When C13H12O2S2 in P21 is calculated with r²SCAN + SOC, the band gap E_g including spin-orbit coupling (r2SCAN) is 2.77 eV.
When Ba2InNbO6 (barium indium niobate) in P4/mmm is calculated with r²SCAN + SOC, the band gap E_g including spin-orbit coupling (r2SCAN) is 0.45 eV.
When CuAsTe2 in Pnma is calculated with r²SCAN + SOC, the band gap E_g including spin-orbit coupling (r2SCAN) is 0.22 eV.
When Cs3TlCe2Se6 in C2/m is calculated with r²SCAN + SOC, the band gap E_g including spin-orbit coupling (r2SCAN) is 0.52 eV.
We ran r²SCAN + SOC on francium rubidium fluoride (FrRb4F5) in C2/m and found that its band gap E_g including spin-orbit coupling (r2SCAN) is 5.83 eV.
When ZnSO4 in Pmn21 is calculated with r²SCAN + SOC, the band gap E_g including spin-orbit coupling (r2SCAN) is 4.90 eV.
We ran r²SCAN + SOC on calcium aluminum arsenide (Ca3Al2As4) in Pnnm and found that its band gap E_g including spin-orbit coupling (r2SCAN) is 1.11 eV.
We ran r²SCAN + SOC on RbLiTeS3 in Cmcm and found that its band gap E_g including spin-orbit coupling (r2SCAN) is 0.10 eV.
We ran r²SCAN + SOC on Rb2SBr6 in Fm-3m and found that its band gap E_g including spin-orbit coupling (r2SCAN) is 1.40 eV.
We ran r²SCAN + SOC on Sc2Te3 in P-31c and found that its band gap E_g including spin-orbit coupling (r2SCAN) is 0.18 eV.
We ran r²SCAN + SOC on Tl6SeS2 in P31m and found that its band gap E_g including spin-orbit coupling (r2SCAN) is 1.11 eV.
We ran r²SCAN + SOC on AcSF in P4/nmm and found that its band gap E_g including spin-orbit coupling (r2SCAN) is 2.33 eV.
When Al(C4O4)(OH)·3H2O in P-1 is calculated with r²SCAN + SOC, the band gap E_g including spin-orbit coupling (r2SCAN) is 3.45 eV.
When magnesium zinc oxide (Mg3ZnO4) in R-3m is calculated with r²SCAN + SOC, the band gap E_g including spin-orbit coupling (r2SCAN) is 4.12 eV.
We ran r²SCAN + SOC on sodium gallium iodide (NaGa4I5) in I4/m and found that its band gap E_g including spin-orbit coupling (r2SCAN) is 1.89 eV.
When ZrCs2Te3O12 in R-3m is calculated with r²SCAN + SOC, the band gap E_g including spin-orbit coupling (r2SCAN) is 2.49 eV.
When strontium platinum oxide (Sr2PtO4) in Pbam is calculated with r²SCAN + SOC, the band gap E_g including spin-orbit coupling (r2SCAN) is 1.19 eV.
We ran r²SCAN + SOC on Hg2RbBSe4 in I222 and found that its band gap E_g including spin-orbit coupling (r2SCAN) is 0.84 eV.
When Rb3B6O10Cl in R3m is calculated with r²SCAN + SOC, the band gap E_g including spin-orbit coupling (r2SCAN) is 6.01 eV.
When 4H-silicon carbide is calculated with r²SCAN + SOC, the band gap E_g including spin-orbit coupling (r2SCAN) is 2.59 eV. In the lab, SiC (P63mc) shows a band gap of 3.27 eV (4-layer polytype, optical).
When strontium indium phosphide (Sr3InP3) in Pnma is calculated with r²SCAN + SOC, the band gap E_g including spin-orbit coupling (r2SCAN) is 1.09 eV.
We ran r²SCAN + SOC on cesium thallium arsenide (CsTlAs) in C2/m and found that its band gap E_g including spin-orbit coupling (r2SCAN) is 0.24 eV.
When CsInO2 in Pna21 is calculated with r²SCAN + SOC, the band gap E_g including spin-orbit coupling (r2SCAN) is 2.53 eV.
When C3H11N11O3 in P-1 is calculated with r²SCAN + SOC, the band gap E_g including spin-orbit coupling (r2SCAN) is 3.38 eV.
When KCs3OBr2 in Immm is calculated with r²SCAN + SOC, the band gap E_g including spin-orbit coupling (r2SCAN) is 1.08 eV.
We ran r²SCAN + SOC on thallium gallium fluoride (TlGaF4) in C2/c and found that its band gap E_g including spin-orbit coupling (r2SCAN) is 4.59 eV.
When Na3H2At in I4/mmm is calculated with r²SCAN + SOC, the band gap E_g including spin-orbit coupling (r2SCAN) is 3.43 eV.
We ran r²SCAN + SOC on RbClF4 in I4/mcm and found that its band gap E_g including spin-orbit coupling (r2SCAN) is 4.04 eV.
When TiBaSi2O7 in C2 is calculated with r²SCAN + SOC, the band gap E_g including spin-orbit coupling (r2SCAN) is 2.98 eV.
When C22H26N4O4 in P-1 is calculated with r²SCAN + SOC, the band gap E_g including spin-orbit coupling (r2SCAN) is 4.39 eV.
When Rb2PtCl2F4 in I4/mmm is calculated with r²SCAN + SOC, the band gap E_g including spin-orbit coupling (r2SCAN) is 2.06 eV.
We ran r²SCAN + SOC on ZrTl3Sb3S8 in R-3m and found that its band gap E_g including spin-orbit coupling (r2SCAN) is 0.48 eV.